tetragonal MnLiAs in P4/nmm
functional: DFT (LDA)
remark: not the ground state; doubtful: it includes the strain energy of another functional's geometry
formation energy from the elements: -0.2 eV/atom

hexagonal C40 TiSi2, +1% uniaxial strain along [1-100]
functional: DFT-r2SCAN
lattice parameter a: 4.739 angstrom
cell parameter along the c axis: 6.556 angstrom
volumetric mass density: 4.088 g/cm3
avg. NN distance rNN: 2.565 angstrom
shortest Ti–X distance (X in the first shell): 2.585 angstrom
maximum first-shell bond length around titanium: 2.787 angstrom
experiment: TiSi2 (P6422): a = 4.71, c = 6.53 Å (film, convergent-beam electron diffraction with pattern matching); unstrained TiSi2 (orthorhombic, Fddd): density = 4.13 g/cm³ (X-ray density)

TiVMn4 in P-3m1
functional: DFT-PBEsol
N(E) within ~0.4 eV of EF: 1.404 states/eV per atom

tetragonal CdSiN2 in I-42d, -2.4% biaxial strain in the (001) plane
functional: HLE17
me*: 0.32 mₑ

Co2Al2Sn in P-3m1
functional: PET-OMat-S (machine-learned potential)
formation energy from the elements: -0.3 eV/atom

In4PSb3 in R3m
functional: PET-OMat-S (machine-learned potential)
incompressibility: 40 GPa

Ca2Al2O5 in Immm
functional: MACE-MPA-0 (machine-learned potential)
formation energy from the elements: -2.9 eV/atom
experiment: Ca2Al2O5 (phase not stated): formation enthalpy = -707 kcal/mol (298 K)

trigonal Ru3Ir3Nb2 in P-3m1
functional: SCAN
N(E) within ~0.4 eV of EF: 0.930 states/eV per atom

rhombohedral Si3Mo2C2N3 in R3m, at 16 GPa
functional: DFT-r2SCAN
lattice parameter a: 2.754 angstrom
cell parameter along the c axis: 38.40 angstrom
volumetric mass density: 6.758 g/cm3
avg. NN distance rNN: 1.960 angstrom

rhombohedral Mo2Ti2Nb3 in R-3m
functional: DFT-PBEsol
N(E) within ~0.2 eV of EF: 1.154 states/eV per atom
GH: 52.97 GPa
isotropic Young's modulus in the Voigt–Reuss–Hill (VRH) scheme: 144.8 GPa
elastic stiffness coefficient c11: 249.8 GPa
elastic stiffness coefficient c12: 151.7 GPa
elastic stiffness coefficient c13: 135.9 GPa

Hf3TiCu6 in Amm2, on the lattice of Hf3TiPt6
functional: DFT-r2SCAN
calculated bandgap: 0.0 eV

1T-PtSe2 in P-3m1, +1% uniaxial strain along [11-20]
functional: r2SCAN+D3(BJ)
mean transverse strain ε_trans: -0.609 %

monoclinic Al9Fe2 in P2_1/c
functional: MN12-SX
N(E) within ~0.4 eV of EF: 0.310 states/eV per atom

TiVCu in Cmmm
functional: PET-OMat-S (machine-learned potential)
incompressibility: 132 GPa

tetragonal NiMn3Y2Si4 in P-4m2
functional: SevenNet-l3i5 (machine-learned potential)
formation energy from the elements: -0.7 eV/atom

Ru13Sn3 in Pm-3m, on the lattice of Fe13Sn3
functional: DFT-PBEsol
net spin moment: 0.1 μB/atom

hexagonal In2Pt3 in P6_3/mmc, -3% uniaxial strain along [1-100]
functional: DFT-r2SCAN
remark: doubtful
N(E) within ~0.4 eV of EF: 0.214 states/eV per atom

monoclinic Ni2Co5 in C2/m
functional: DFT-r2SCAN
remark: doubtful: it includes the strain energy of another functional's geometry
formation energy from the elements: 0.0 eV/atom

rhombohedral CrSrF6 in R-3m
functional: DFT-r2SCAN
remark: doubtful: the run may have ended in a false, metastable or unconverged electronic or spin state
N(E) within ~0.2 eV of EF: 0.596 states/eV per atom
spin polarisation in the vicinity of the Fermi level: 100 %

Hf3ZrS8 in R-3m, +3.6% uniaxial strain along [1-100]
functional: optB88-vdW
hole effective mass (harmonic mean over directions): 0.364 mₑ

monoclinic ordered CuInS1.5Te0.5 in C2, at 4 GPa
functional: DFT (LDA)
remark: doubtful: the gap is so narrow that the bands may be crossed or inverted
calculated bandgap: 0.1 eV

Cd6MgZnS6Se2 in Fmm2, +1.2% biaxial strain in the (010) plane
functional: AK13
hole effective mass (harmonic mean over directions): 0.674 mₑ

orthorhombic ordered NbRuGe0.5Si0.5 in Pmc2_1
functional: PET-OMat-S (machine-learned potential)
atomic volume: 15 Å³ per atom

vacancy-ordered double perovskite Cs2HfBr6 in Fm-3m, on the lattice of Cs2PoBr6
functional: DFT-HSE06
calculated bandgap: 4.4 eV